Computed values

Formula & Symmetry & System & Method & Result & experiment \\
\hline
YBiSb4O8BrCl & I4mm & - & SG4 & directional harmonic mean hole mass ⟨1/m$_h$*⟩⁻¹ 0.683 mₑ; G$_{VRH}$ 44.76 GPa; polycrystalline Young's modulus (Hill) 113.1 GPa; max. Γ phonon freq. (computed cell) 530.1 cm-1; polycrystalline Poisson's ratio ν (Hill average) 0.263; polycrystalline longitudinal sound velocity 4.539 km/s & - \\
Au$_2$Sr$_2$Sb & P4/mbm, tetragonal & - & DFT (PBEsol) & incompressibility 53 GPa & - \\
AgAuSc & P4/nmm, tetragonal & (100) slab, 5.3 Å thick layer & DFT (r2SCAN) & theoretical energy gap 0.0 eV & - \\
Cu$_2$NiLa & R3m, rhombohedral & - & DFT (PBEsol) & density of electronic states g(E) within roughly 0.4 eV on either side of the Fermi level 0.590 states/eV per atom & - \\
CrLaAs$_2$ & - & (11$\bar{2}$0)-oriented slab, thickness ≈ 8 Å, indices referred to the ordered cell, Pr substituted for the outermost La & DFT (PBEsol) & mean nearest-neighbour (NN) spacing 2.588 angstrom; thickness excluding van der Waals radii 6.095 angstrom; distance from a substituted site to the nearest host atom in the film 2.883 angstrom & - \\
CoCuS$_2$ & R$\bar{3}$m, rhombohedral & - & DFT (PBEsol) & lowest q = 0 optical phonon frequency ν$_{opt}$ (minus sign if imaginary) 95.39 cm-1 & - \\
TiNbZnSn & Pmmm & Sb substituting for Sn, 1 in 8 & PET-OMat-S (machine-learned potential) & substitution energy 0.2 eV & - \\
Lu$_2$O$_3$ & R$\bar{3}$c, rhombohedral & - & DD-RSH-CAM & theoretical largest eigenvalue gap in the neighborhood of the Fermi level 7.399 eV; theoretical E$_{LUMO}$ − E$_{HOMO}$ 7.399 eV & Lu2O3 (Ia-3): band gap = 5.5 eV (optical edge) \\
Zn$_3$Y & Pnma, orthorhombic & (001) slab, 14.9 Å thick layer & DFT (PBEsol) & theoretical energy gap 0.0 eV & - \\
Pd4Ag3Te & I4/mmm & neutral Pd vacancy, 32-atom cell & DFT (r2SCAN) & density of electronic states g(E) within roughly 0.4 eV on either side of the Fermi level 0.415 states/eV per atom & - \\
AlAg$_2$Ba & R$\bar{3}$m, rhombohedral & (11$\bar{2}$0) slab, 11.4 Å thick layer & r²SCAN+D3(BJ) & surface energy 1.0 J m⁻² & - \\
Ag2Zn2TeO6 & C2/m & Cd substituting for Zn, 1 in 8 & BEEF-vdW & theoretical largest eigenvalue gap in the neighborhood of the Fermi level 0.831 eV; theoretical E$_{LUMO}$ − E$_{HOMO}$ 0.831 eV & - \\